## SrPbF₆ in R3̄
r²SCAN results
density: 6.27 g/cm³
energy above competing phases: 22 meV/atom
cohesive energy: 4.15 eV/atom

## Ca₂PdH₆ in Fm3̄m
r²SCAN results
density: 3.43 g/cm³
energy above competing phases: 122 meV/atom
cohesive energy: 2.92 eV/atom
states at Fermi level: 0.25 per eV per atom

## InZrSe₂ in P3̄m1
r²SCAN results
width of the hyperbolic range of photon energy: 0.00 eV
chroma C*: 7
lightness L*: 67
redness a*: -6
yellowness b*: 3
least plasma energy over polarisations: 2.73 eV

## Li₃Ga₂ in R3̄m
r2SCAN+rVV10 results
density: 3.61 g/cm³
energy above competing phases: -5 meV/atom
cohesive energy: 2.53 eV/atom
states at Fermi level: 0.18 per eV per atom

## CaTa₂O₆ in P3̄1m
r²SCAN results
highest vibration at Γ, without the longitudinal shift: 760 cm⁻¹

## Ag₂ZnSiO₄ in P2/c
r²SCAN results
calculated least direct gap: 1.58 eV

## LiTiIn₄ in Pmmm
r²SCAN results
density: 6.54 g/cm³
energy above competing phases: 185 meV/atom
cohesive energy: 2.74 eV/atom
states at Fermi level: 0.48 per eV per atom

## TeCl2 in C2
r2SCAN+rVV10 results
volume: 28.7 Å³/atom

## Cs₂CaZnF₆ in Fm3̄m
r²SCAN results
net moment: 0.00 μB/atom

## Hg₃Tl₄Pb₃ in P6₃mc
r²SCAN results
net moment: 0.00 μB/atom

## t-BaSnF₄
r2SCAN+rVV10 results
calculated least direct gap: 3.93 eV

## CaZnSi2 in Cmcm
r2SCAN+rVV10 results
density: 3.60 g/cm³
energy above competing phases: 41 meV/atom
cohesive energy: 3.75 eV/atom
states at Fermi level: 0.23 per eV per atom

## Ca₃PdPt₂Cd₃ in P6̄2m
r²SCAN results
phonon-limited resistivity at 300 K: 10.9 μΩ cm

## SrBiO₂Cl in Cmcm
r2SCAN+D3 results
total width of the hyperbolic ranges: 268 cm⁻¹
lowest optical vibration: 86 cm⁻¹

## GeWO4 in Cc, start: r²SCAN
derived from G0W0@r2SCAN results
calculated mismatch between the G0W0 gap and 1.7 eV: 0.61 eV

## BaAg₂CuTe₃ in P2₁/m
r²SCAN results
energy of formation: -0.62 eV/atom

## Na₂CdSnS₄ in P2/m
r2SCAN+rVV10 results
energy of formation: -0.97 eV/atom

## LiTcO₄ in Fd3̄m
HSE06 results
calculated least direct gap: 4.67 eV

## TlHCO₂ in Cmcm
HSE06 results
calculated band gap: 4.12 eV

## Ti3SnC2 in R3m
r²SCAN results
net moment: 0.00 μB/atom

## delafossite CuRhO₂, temperature: 300
r²SCAN results
lattice thermal conductivity in its best direction at 300 K by the Boltzmann equation in r2SCAN: 79.19 W/(m K)
lattice thermal conductivity in its worst direction at 300 K by the Boltzmann equation in r2SCAN: 78.95 W/(m K)
ratio of the best direction's lattice thermal conductivity to the worst's at 300 K by the Boltzmann equation in r2SCAN: 1.00
mean lattice thermal conductivity with one isotope of each element at 300 K by the Boltzmann equation in r2SCAN: 81.63 W/(m K)
mean width of the phonons, as a share of their frequency, at 300 K by the Boltzmann equation in r2SCAN: 0.5 %
share of the lattice thermal conductivity that is tunnelling between modes at 300 K by the Boltzmann equation in r2SCAN: 0.0 %

## La2GeI2 in R-3m
vdW-DF3-opt2 results
net moment: 0.00 μB/atom

## ZnAl in P4/nmm
r²SCAN results
calculated band gap: 0.00 eV

## PtZnSi in F4̄3m, compare: structure
PBEsol results
volume in PBEsol: 16.14 Å³ per atom
formation energy in PBEsol: -0.443 eV per atom

## YbThC₂H₂ in Cm
r²SCAN results
net moment: 0.00 μB/atom

## Li₁₂Zn₃Al₃Sn₂ in R3m, without spin polarization
r²SCAN results
density: 3.13 g/cm³
cohesive energy: 2.33 eV/atom
states at Fermi level: 0.232 per eV per atom

## LiMgVO₄ in I2₁2₁2₁
r²SCAN results
volume: 11.9 Å³/atom
measured: LiMgVO4 (Cmcm): volume 10.80 Å³/atom (293 K, diffraction)

## NaC₄N₃ in R3̄c
r²SCAN results
volume: 14.0 Å³/atom

## TbOs₂SiC in Cmcm
r²SCAN results
remark: 4f moments left out
net moment: 0.00 μB/atom

## CsCoTi₂O₆ in C2/m
HSE06 results
calculated band gap: 4.16 eV

## LaCd₂SbO₆ in R3̄
r²SCAN results
calculated least direct gap: 2.67 eV

## SrCaGe in Pnma
HSE06 results
net moment: 0.00 μB/atom